DFT results

Ru2FeSn [Fm-3m]; DFT-PBE; volume: 15.0 Å³/atom; vs measured: volume 14.91 Å³/atom (diffraction)
monoclinic C7Si5 [C2, No. 5]; GFN1-xTB (tight binding); volume: 10.3 Å³/atom
SrCaHf2O6 [P4/mmm]; DFT-PBEsol; volume: 13.7 Å³/atom
rhombohedral ordered In0.625Al0.375P [R3m, No. 160], ordered, space group R3m, 25% unlike pairs; SevenNet-0 (machine-learned potential); volume: 24.2 Å³/atom
PbCdSSe [P4/mmm]; DFT-r2SCAN; volume: 25.0 Å³/atom
BaSrZr2O6 [P4/mmm], +0.8% uniaxial strain along [001]; DFT-r2SCAN; volume: 14.7 Å³/atom
trigonal ordered WS1.5Te0.5 [P3m1, No. 156]; PBE+D3(BJ); volume: 18.9 Å³/atom
In3Al2P5 [R3m]; GFN1-xTB (tight binding); volume: 24.3 Å³/atom
Zr3Mo3C2N4 [P3m1]; DFT (LDA); volume: 10.9 Å³/atom
orthorhombic ordered Hf0.5Ti0.5O2 [Pnc2, No. 30], (001) in-plane biaxial strain of +2.4%; DFT-PBEsol; volume: 11.4 Å³/atom
GaSc3N4 [Pmm2]; MACE-MPA-0 (machine-learned potential); volume: 12.9 Å³/atom
orthorhombic zirconium monosilicide [Cmmm, No. 65]; PET-OMAD-S (machine-learned potential); volume: 17.5 Å³/atom; vs measured: ZrSi (Cmcm): volume 17.49 Å³/atom (diffraction)
trigonal ordered Sn0.375Ge0.625 [P3m1, No. 156]; DFT-PBE; volume: 28.4 Å³/atom
zinc-blende aluminum nitride; DFT-r2SCAN; volume: 10.5 Å³/atom; vs measured: AlN (P63mc): volume 10.43 Å³/atom (diffraction)
orthorhombic GaScO3 [Pnma, No. 62]; DFT-PBEsol; volume: 10.0 Å³/atom
Fe [Fm-3m]; DFT-PBEsol (remark: doubtful); volume: 9.9 Å³/atom; vs measured: volume 11.58 Å³/atom (diffraction)
tetragonal Co4Fe4CN [P4/mmm, No. 123]; MACE-MPA-0 (machine-learned potential); volume: 10.4 Å³/atom
rhombohedral ordered In0.5Ga0.5P0.5As0.5 [R3m, No. 160]; DFT-PBE; volume: 25.3 Å³/atom
BaSrFeBiO6 [F-43m], +3.6% biaxial strain in the (001) plane; DFT-PBEsol (remark: not the ground state); volume: 14.4 Å³/atom
orthorhombic W3TaSi8 [Pmmm, No. 47]; DFT-PBE; volume: 13.9 Å³/atom
AlCu [R-3m], +1.5% uniaxial strain along [0001]; DFT-PBE; volume: 13.9 Å³/atom; vs measured: unstrained AlCu (C2/m): volume 14.03 Å³/atom (diffraction)
monoclinic RuPt3Ti4Si8 [Pm, No. 6]; PET-OMat-S (machine-learned potential); volume: 15.6 Å³/atom
CsCl-type silver(I) fluoride, (001) in-plane biaxial strain of +2%; DFT (LDA); volume: 12.6 Å³/atom; vs measured: unstrained AgF (Fm-3m): volume 14.89 Å³/atom (diffraction)
hexagonal Ni3Pd3Na2Ge4 [P6/mmm, No. 191], -0.5% [0001] uniaxial strain; PET-OMat-S (machine-learned potential); volume: 16.6 Å³/atom